DFT results

δ′-NbN (P63/mmc) by HSE12 (remark: without LO-TO splitting) -> top optical phonon 708 cm-1
orthorhombic Si2CN4 (Aea2, no. 41) by HSE -> theoretical band gap 5.78 eV
tetragonal Ni2AgZn (P4/mmm, no. 123) by WC -> density of states within about 0.2 eV of the Fermi level 0.415 states/eV per atom, mean Fermi velocity 4.851 10⁵ m/s
ZnTe (F-43m), +3% shear strain between [001] and [110] by r²SCAN -> energy relative to the unstrained cell 2.704 meV/atom, shear stress 1.010 GPa
cubic SrAg (Pm-3m, no. 221) by GGA-PBEsol -> electron-phonon coupling constant λ 0.376, electrons' mean free path at 300 K 8.560 nm
tetragonal In4BP5 (I-4m2, no. 119) by r²SCAN (remark: without LO-TO splitting) -> top optical phonon 586 cm-1
W3Se2Te4 (P-6m2) by HSE -> theoretical band gap 0.63 eV
rhombohedral Sc2In2GaN5 (R-3m, no. 166) by TPSS -> theoretical band gap 1.66 eV
monoclinic Mg2VTaN4 (P2/m, no. 10) by SevenNet-0 (machine-learned potential) -> bulk modulus 196 GPa
hexagonal boron(III) bromide (BBr3) (P6_3/m, no. 176) by r²SCAN+D3(BJ) -> volume 30.6 Å³/atom; vs observed: volume = 30.65 Å³/atom (diffraction)
Ta3In (P4/mmm), -2.4% biaxial strain in the (100) plane by MS2 -> volume 18.0 Å³/atom
MnGeN2 (P63/mmc), on the lattice of CoGeN2 by HSE (remark: doubtful) -> lowest optical phonon at the zone centre (negative if imaginary) 34.32 cm⁻¹